First-principles data

HSE06 gives LaInTe2 (space group Pmmn) a volume of 31.3 Å³/atom.

r2SCAN predicts that KFe4GeO8 (space group No. 143) has a volume of 12.3 Å³/atom.

r2SCAN gives monoclinic KClO3 a volume of 17.0 Å³/atom. In the lab, it shows a volume of 17.05 Å³/atom (diffraction).

r2SCAN gives Tl2SnS3 (space group No. 62) a volume of 27.2 Å³/atom. In experiments on Tl2SnS3 (C2/m), the volume is 27.15 Å³/atom (diffraction).

r2SCAN gives Gd2S3-type Sc2O3 a volume of 10.3 Å³/atom. When Sc2O3 (Ia-3) is measured, the volume is 11.92 Å³/atom (diffraction).

r²SCAN+rVV10 predicts that ordered Sn0.2Ge0.8Te (space group No. 8) has a volume of 28.4 Å³/atom.

r2SCAN gives NbVC2 (space group R-3m) (no spin) a volume of 10.1 Å³/atom.

r2SCAN predicts that Sr2ScO3Cl (space group No. 129) has a volume of 16.8 Å³/atom.

PBE gives V2MoB6 (space group P6/mmm) a volume of 8.2 Å³/atom.

r²SCAN+U gives KPdCrF6 (space group P4/nmm) a volume of 15.0 Å³/atom.

r2SCAN gives Y6FeSb2 (space group No. 189) a volume of 27.5 Å³/atom. Experimentally, Y6FeSb2 (P-62m) has a volume of 26.85 Å³/atom (diffraction).

r2SCAN gives BaLuScO4 (space group C2/m) a volume of 14.3 Å³/atom.

r²SCAN+U gives FeVMoO7 (space group R-3) a volume of 17.5 Å³/atom. In the lab, FeVMoO7 (P-1) shows a volume of 14.30 Å³/atom (153 K, diffraction).

r²SCAN+U predicts that NaCrO3 (space group No. 62) has a volume of 9.9 Å³/atom.

PBE predicts that GdFeO3-type PrTiO3 has a volume of 12.5 Å³/atom.

r²SCAN+rVV10 predicts that orthorhombic ZnCl2 has a volume of 24.2 Å³/atom. When ZnCl2 (P21/c) is measured, the volume is 25.33 Å³/atom (diffraction).

r2SCAN predicts that Li5Hg2As3Se12 (space group No. 7) has a volume of 25.4 Å³/atom.

r2SCAN gives BaZr(BO3)2 (space group P-31c) a volume of 13.2 Å³/atom. Experiment gives BaZr(BO3)2 (R3c) a volume of 13.07 Å³/atom (diffraction).

r²SCAN+rVV10 gives ordered CrBr0.5Cl1.5 (space group No. 6) a volume of 23.2 Å³/atom.

r²SCAN+rVV10 predicts that NbSeSCl2 (space group No. 8) has a volume of 22.5 Å³/atom.

r²SCAN+rVV10 gives Rb2PtI2Br4 (space group No. 139) a volume of 33.7 Å³/atom.

r²SCAN+D4 predicts that SbXeF7 (space group No. 11) has a volume of 19.7 Å³/atom.

r²SCAN+rVV10 predicts that Sr2NCl (space group No. 166) has a volume of 22.7 Å³/atom. In the lab, Sr2NCl (R-3m) shows a volume of 22.81 Å³/atom (diffraction).

r²SCAN+rVV10 gives CaMgTe2 (space group No. 156) a volume of 33.4 Å³/atom.

r2SCAN predicts that Rb2MoRu3As4 (space group No. 21) has a volume of 23.1 Å³/atom.

r²SCAN+rVV10 predicts that TlAl3Te5 (space group No. 36) has a volume of 34.8 Å³/atom.

r2SCAN gives Ca4MnTe5 (space group No. 166) a volume of 30.9 Å³/atom.

r²SCAN+D4 predicts that ZrTe4Cl4 (space group No. 8) has a volume of 31.0 Å³/atom.

LDA gives LaPtSn (space group No. 194) a volume of 23.1 Å³/atom. Measurements on LaPtSn (Pnma) find a volume of 23.63 Å³/atom (diffraction).

r2SCAN predicts that Co2Pd4Pt4Si (space group No. 123) has a volume of 14.7 Å³/atom.

r2SCAN gives Ca2FeTiO6 (space group No. 2) a volume of 10.9 Å³/atom.

r²SCAN+rVV10 predicts that AgCdUCl6 (space group No. 2) has a volume of 22.7 Å³/atom.